DFT results

Calculations on hexagonal Ni$_{6}$BSi$_{2}$ (P-62m) (-1% biaxial strain in the (0001) plane) with SevenNet-0 (machine-learned potential) yield a volume per atom of 10.2 Å³/atom. As measured, unstrained Ni6BSi2 (P-62m) has a volume of 10.38 Å³/atom (diffraction).
Calculations on HgBr2 (P42/nmc) (-2% biaxial strain in the (001) plane) with PET-MAD-S 1.6+D3(BJ) (machine-learned potential) yield a volume per atom of 32.4 Å³/atom. As measured, unstrained HgBr2 (Cmc21) has a volume of 32.73 Å³/atom (diffraction).
Calculations on trigonal MgCd$_{4}$ZnS$_{6}$ (P3m1) with PBEsol yield a bulk modulus B of 63 GPa.
With PBEsol, we obtain for tetragonal Ca$_{4}$NSbBr$_{2}$ (I-4m2) (at 3 GPa) a volume change of -6.410 %.
Calculations on hexagonal CrTaS$_{4}$ (P-6m2) with rSCAN yield a density of states N(E) averaged over approximately E$_{F}$ ± 0.2 eV of 0.401 states/eV per atom.
With r²SCAN+rVV10, we obtain for orthorhombic Sr$_{2}$BiNbO$_{6}$ (Pmm2) (remark: doubtful) an electron effective mass m* of 1.78 m₀.
With PBE, we obtain for rhombohedral Cd$_{2}$AlIn$_{3}$O$_{8}$ (R-3m) an electron effective mass m* of 0.18 m₀.
Calculations on cubic Pr$_{3}$AlC (Pm-3m) with r2SCAN yield a volume per atom of 25.9 Å³/atom.
With LDA, we obtain for hexagonal ZrCo$_{6}$Ge$_{6}$ (P6/mmm) (+3% biaxial strain in the (0001) plane) a density of states N(E) averaged over approximately E$_{F}$ ± 0.4 eV of 0.825 states/eV per atom.
Calculations on a sheet of Bi2Sb4Se6Te3 (-2.4% biaxial strain in its plane) with PBE yield a hole conductivity effective mass (directional harmonic mean) of 0.610 m₀, a strain energy per atom of 8.784 meV atom⁻¹ and an average in-plane stress σ$_{2D}$ (+ tensile, − compressive) of -2.035 N/m.
Calculations on monoclinic LiAgCoF$_{4}$ (P2) with PBE+U yield a largest on-site spin moment of 2.790 μ_B.
With r2SCAN, we obtain for EuHfP2 (R-3m) (at 1.5 GPa) (remark: doubtful) a density of states N(E) averaged over approximately E$_{F}$ ± 0.2 eV of 0.587 states/eV per atom and a spin polarization near the Fermi level of 73.99 %.
Calculations on rhombohedral Si$_{5}$CGe$_{4}$ (R3m) (+3% uniaxial strain along [1-100], other dimensions held) with rev-vdW-DF2 yield a density of states N(E) averaged over approximately E$_{F}$ ± 0.2 eV of 0.051 states/eV per atom.
With PBE, we obtain for trigonal GaB$_{5}$N$_{5}$P (P3m1) (+2.4% biaxial strain in the (0001) plane, other dimensions held) a strain energy per atom of 15.98 meV atom⁻¹ and an average in-plane stress (tensile positive) of 13.47 GPa.
With LDA, we obtain for a nanosheet of FeBr$_{2}$ (iron dibromide) (+4% biaxial strain in its plane) a density of states N(E) averaged over approximately E$_{F}$ ± 0.2 eV of 1.534 states/eV per atom, a spin polarization near the Fermi level of -100 % and a largest on-site spin moment of 3.333 μ_B.
Calculations on wurtzite ZnO (P63mc) with revPBE+D3(BJ) yield a bulk modulus B of 132 GPa. Experiment gives it a bulk modulus of 141.1 GPa (zincite, adiabatic).
With PBE, we obtain for orthorhombic TlScTi$_{2}$S$_{6}$ (Pmm2) a computed bandgap of 0.42 eV.
Calculations on Hf3Zr2N5 (Immm) with PBEsol yield a density of states N(E) averaged over approximately E$_{F}$ ± 0.2 eV of 0.288 states/eV per atom.
Calculations on a nanosheet of WVSSe$_{3}$ with PBE yield a density of states N(E) averaged over approximately E$_{F}$ ± 0.2 eV of 0.629 states/eV per atom.
With PET-OMAD-S (machine-learned potential), we obtain for B1 lithium fluoride (+0.5% biaxial strain in the (001) plane) a strain energy per atom of 0.185 meV atom⁻¹ and an average in-plane stress (tensile positive) of 0.726 GPa.
Calculations on MgZn3P2S (P4/mmm) with AM05 yield a density of states N(E) averaged over approximately E$_{F}$ ± 0.2 eV of 0.357 states/eV per atom.
With PBE, we obtain for α-Sr$_{3}$P$_{2}$O$_{8}$ (-0.8% biaxial strain in the (0001) plane) an electron effective mass m* of 0.43 m₀.
With WC, we obtain for SnSi2O6 (C2) a hole conductivity effective mass (directional harmonic mean) of 2.801 m₀.
Calculations on rhombohedral CdZn$_{2}$Ga$_{2}$O$_{6}$ (R3m) with PBE yield a hole conductivity effective mass (directional harmonic mean) of 0.995 m₀.